Computed values

At the LDA level, CdTe (cadmium(II) telluride) ((001) biaxial strain, ε = +1%) shows an average electron effective mass of 0.05 m₀. As measured, unstrained CdTe (cubic, F-43m) has an electron mass of 0.093 m_e.
According to LAK, Al2PSb in P-4m2, #115 (+1.5% [001] uniaxial strain) has an average electron effective mass of 0.29 m₀.
According to PBE, zinc-blende GaP in F-43m (at 1 GPa) has an average electron effective mass of 0.31 m₀. Experimentally, GaP (F-43m) has an electron mass of 0.25 m_e (n-type, cyclotron mass, B along [100], pulsed-field cyclotron resonance).
At the r2SCAN level, spinel zinc orthosilicate shows an average electron effective mass of 0.33 m₀.
At the GLLB-SC level, BN in F-43m (-2% biaxial strain in the (110) plane) shows an average electron effective mass of 0.39 m₀.
At the r2SCAN+SOC level, BaCu2Se2 in I4/mmm, #139 ((001) biaxial strain, ε = -0.5%) shows an average electron effective mass of 0.25 m₀.
According to PBEsol, GeSi3 in P3m1 (remark: doubtful: the gap is so narrow that the bands may be inverted) has an average electron effective mass of 0.27 m₀.
According to GLLB-SC, InAlN2 in P3m1, #156 has an average electron effective mass of 0.19 m₀.
At the PBEsol level, Sr2ZnAs2 in I4/mmm (remark: doubtful: the gap is so narrow that the bands may be inverted) shows an average electron effective mass of 0.41 m₀.
At the LAK level, AlN (aluminium nitride) shows an average electron effective mass of 0.32 m₀.
At the PBEsol+D3(BJ) level, 2H-SnS2 in P-3m1 (+1% biaxial strain in the (0001) plane) shows an average electron effective mass of 0.36 m₀.
At the PBEsol level, CaMg3S4 in Pm-3m, #221 shows an average electron effective mass of 0.34 m₀.
According to vdW-DF, ZnSiN2 (zinc silicon nitride) in R3m, #160 ((0001) biaxial strain, ε = -0.75%) has an average electron effective mass of 0.22 m₀.
At the PBEsol level, half-Heusler HfPtGe (+0.8% [001] uniaxial strain) (remark: doubtful) shows an average electron effective mass of 1.00 m₀.
According to r2SCAN, HfSiSe4 in I4_1/amd, #141 has an average electron effective mass of 0.22 m₀.
According to rev-vdW-DF2, zinc-blende ZnS in F-43m (+0.8% biaxial strain in the (001) plane) has an average electron effective mass of 0.16 m₀. Experiment gives unstrained ZnS (cubic, F-43m) an electron mass of 0.34 m_e.
According to PBE, TiSiC2 in R3m (remark: doubtful) has an average electron effective mass of 0.71 m₀.
According to GLLB-SC, rosiaite-type calcium metaantimonate has an average electron effective mass of 0.50 m₀.
According to vdW-DF-cx, InGaAl2N4 in P-42m has an average electron effective mass of 0.20 m₀.
At the LDA level, rocksalt silver monochloride (at p = 4 GPa) shows an average electron effective mass of 0.25 m₀. In experiments on AgCl (Fm-3m) at ambient pressure, the electron mass is 0.302 m_e.
According to PBEsol, zincblende SiGe in F-43m, #216 has an average electron effective mass of 0.26 m₀.
At the PBEsol level, cubic SrF2 in Fm-3m (+0.75% biaxial strain in the (110) plane) shows an average electron effective mass of 0.51 m₀.
According to r2SCAN, MgZnSe2 in R-3m, #166 (under +2.25% shear between [11-20] and [0001]) (remark: doubtful) has an average electron effective mass of 0.25 m₀.
At the optB88-vdW level, B1 calcium monoselenide (uniaxial [001] strain of +2.25%, laterally clamped) (remark: doubtful) shows an average electron effective mass of 0.40 m₀.